## ilmenite-type magnesium metagermanate, -1% [0001] uniaxial strain
mBEEF results
remark: doubtful: the differences between the cells may be largely numerical noise or rounding
volume per atom: 10 Å^3/atom
measured: unstrained MgGeO3 (R-3): volume 9.67 Å³/atom (diffraction)

## KBaBi in F-43m
PBEsol results
remark: doubtful
orientationally averaged effective hole mass (harmonic average): 0.983 mₑ

## YAuZnAl$_2$ in I4mm, no. 107
SCAN results
remark: doubtful: it includes the strain energy of another functional's geometry
ΔE$_f$: -0.8 eV/atom

## Ti2WGe2Si4 in C222
PBEsol results
bulk modulus: 169 GPa

## CuAgHgSnSe$_2$Te$_2$ in C2, no. 5
r2SCAN results
shortest Sn nearest-neighbour distance: 2.606 Å
longest Sn–neighbour distance in the first coordination sphere: 2.782 Å

## FeCr$_2$SnO$_6$ in R3, no. 146
r2SCAN results
remark: without LO-TO splitting
highest phonon wavenumber at q = 0 (without LO–TO splitting): 625 1/cm

## RbMgN$_3$O$_6$ in R3, no. 146
PBEsol results
ΔE$_f$: -1.0 eV/atom

## BaPt$_5$ in P6/mmm, no. 191
PBEsol results
volume per atom: 19 Å^3/atom

## ordered Sn$_{0.875}$Si$_{0.125}$ in R3m, no. 160
PET-OMat-S (machine-learned potential) results
frequency of the lowest Γ-point optical mode (negative values denote imaginary frequencies): 24.81 1/cm

## Ba$_2$CN$_2$BrCl in Cm, no. 8
DD-RSH-CAM results
calculated E$_g$: 6.6 eV

## TiAu$_2$ in I4/mmm, no. 139, biaxially strained by +2.4% in the (100) plane
MACE-MPA-0 (machine-learned potential) results
remark: without LO-TO splitting
highest phonon wavenumber at q = 0 (without LO–TO splitting): 187 1/cm

## Sn$_2$CN$_4$ in Aea2, no. 41
PET-OMat-S (machine-learned potential) results
volume per atom: 20 Å^3/atom

## ordered In$_{0.75}$Ga$_{0.25}$As$_{0.75}$Sb$_{0.25}$ in Cm, no. 8
PBEsol results
calculated E$_g$: 0.0 eV

## TiNbGaC in P-3m1, no. 164
PBEsol results
N(E) within ~0.2 eV of E$_F$: 0.326 states/eV per atom
Hill shear modulus: 118.4 GPa
Hill Young's modulus E$_H$: 287.7 GPa
c$_{11}$: 328.7 GPa
c$_{12}$: 82.71 GPa
c$_{13}$: 100.3 GPa

## RuRh$_2$Zn in P4/mmm, no. 123
MACE-MPA-0 (machine-learned potential) results
remark: without LO-TO splitting
highest phonon wavenumber at q = 0 (without LO–TO splitting): 197 1/cm

## tellurium disulfide (TeS$_2$) in C2, no. 5, biaxially strained by +3.6% in the (100) plane
evGW0@PBEsol results
calculated minimum vertical band gap: 1.623 eV